Calculations on AlV2Ti2C3 (P3m1) with r2SCAN yield an elastic shear modulus of 160 GPa and an elastic modulus (E) of 381 GPa. Calculations on TcCdCs2Br6 (Fm-3m) with r2SCAN yield a ρ of 4.66 g/cm3, an energy above the convex hull of competing phases of 129 meV atom⁻¹ and an E_coh per atom of 2.91 eV per atom. Calculations on Al2Rh2Np (I4/mmm) with PBE yield a formation energy per atom of -0.55 eV per atom. With r2SCAN, we obtain for Tc2MnZnO6 (R3) a ρ of 6.34 g/cm3, an energy above the convex hull of competing phases of 49 meV atom⁻¹ and an E_coh per atom of 5.11 eV per atom. With r²SCAN+rVV10, we obtain for rhombohedral lanthanum nickel manganite a net spin moment of 0.50 μ_B/atom. In the lab, La2NiMnO6 (P21/c) shows a net moment of 0.495 μB/atom (roughly, at 5 K, from the saturation magnetisation, on a polycrystal). Calculations on WRbSbO6 (Ima2) with r2SCAN yield a ρ of 5.93 g/cm3, an energy above the convex hull of competing phases of -38 meV atom⁻¹ and an E_coh per atom of 5.23 eV per atom. With an independent-particle absorption spectrum (r²SCAN+rVV10, shifted to HSE06's gap), we obtain for Zr4Se9S3 (Pm) (gap: HSE06, wavelength: 589, thickness: 500) a calculated absorption onset offset E_onset − E_g of 0.37 eV, a spread of the absorption onset energy E_onset between polarisations of 0.33 eV, an optical absorption coefficient α at 589 nm of 5.35 per μm, a photovoltaic efficiency limit for an absorber thickness of 500 nm of 21.5 %, a n(589 nm) of 3.54 and a birefringence Δn at 589 nm of 0.965. With PBE, we obtain for AlBeSc (R-3m) an atomic volume of 15.7 Å3/atom. With r2SCAN, we obtain for Co2NaGe2 (I4/mmm) an atomic volume of 15.4 Å3/atom. With r2SCAN, we obtain for PbCa2SrO (Pmma) an atomic volume of 24.3 Å3/atom. With r2SCAN, we obtain for AlB2-type BaGa2 (P6/mmm) an elastic shear modulus of 29 GPa and an elastic modulus (E) of 69 GPa. With r2SCAN, we obtain for CoMnLuSi2 (I-4m2) an atomic volume of 14.8 Å3/atom. With r²SCAN+rVV10, we obtain for Cs2TlCl3 (P-3m1) a formation energy per atom of -1.95 eV per atom. Calculations on Ba2YbI6 (P-62m) with r²SCAN+rVV10 yield a formation energy per atom of -1.94 eV per atom. Calculations on CoSnB2O6 (R-3) with r²SCAN+rVV10 yield a bulk modulus of 177 GPa. Calculations on titanium dioxide-B with r²SCAN+rVV10 yield a bulk modulus of 203 GPa. When TiO2 (tetragonal) is measured, the bulk modulus is 206 GPa (polycrystal, 293 K, isotropic average from single-crystal data).